First-principles data

CaCd(AsO4)(OH) in Pnnm
functional: r²SCAN
volume: 15.0 Å³ per atom

NiPdCuIn in Pmmm
functional: r²SCAN
volume: 14.1 Å³ per atom

MgBeAl₂Si₂N₆ in P1
functional: r2SCAN0
volume: 9.7 Å³ per atom

SbAsSeS2 in P21/c
functional: r2SCAN+D4
volume: 26.2 Å³ per atom

SrCdZn₃Se₅ in P2₁3
functional: r2SCAN+rVV10
volume: 24.7 Å³ per atom

Al₃₁Bi₂Sb₁₅As₁₆ in P1
functional: HSEsol
volume: 25.8 Å³ per atom

Pt₃Zn₇ in Imm2
functional: r²SCAN
volume: 17.5 Å³ per atom

K₂BaSiTe₄ in P-42₁c
functional: r2SCAN+rVV10
volume: 36.0 Å³ per atom

NiSi in P6₃/mmc, spin-paired calculation
functional: r²SCAN
volume: 12.5 Å³ per atom
measured: NiSi (Pnma): volume 12.09 Å³/atom (diffraction)

Cd₄AuAl(BF₄)₄F₁₂ in P-1
functional: r2SCAN+rVV10
volume: 11.9 Å³ per atom

skippenite (Bi₂TeSe₂) in R-3m
functional: r2SCAN+rVV10
volume: 31.0 Å³ per atom
measured: volume 29.43 Å³/atom (diffraction)

T′-La₂CuO₄
functional: r²SCAN
volume: 14.4 Å³ per atom
measured: La2CuO4 (Cmce): volume 13.63 Å³/atom (diffraction)

CoNi2Ga3Ge in R-3m
functional: r²SCAN
volume: 13.2 Å³ per atom

Ga19B5N24 in P1, no spin
functional: r²SCAN
volume: 10.4 Å³ per atom

LaPtHg₆ in Cmmm
functional: r²SCAN
volume: 24.9 Å³ per atom

B₂AsP in Cmmm
functional: r²SCAN
volume: 13.3 Å³ per atom

Cu₂Mg₁₀Zn₁₃Te₂₄ in Pm
functional: r²SCAN
volume: 29.8 Å³ per atom

CsMgAlS₃ in C222₁, spin-paired calculation
functional: r2SCAN+rVV10
volume: 27.8 Å³ per atom

SrCa₂Al₆C₆ in Pnma
functional: r²SCAN
volume: 12.9 Å³ per atom

Ag2BeSiO4 in Pc
functional: r²SCAN
volume: 11.2 Å³ per atom

Na2SrTeI2 in Pmmn
functional: r2SCAN+rVV10
volume: 34.6 Å³ per atom

LiCu₃HfS₄ in P-43m
functional: r²SCAN
volume: 19.3 Å³ per atom

Rh₂Ir₂Si₃As in P2₁/c
functional: r²SCAN
volume: 14.6 Å³ per atom

W2SiSe6 in Aem2
functional: r²SCAN
volume: 27.7 Å³ per atom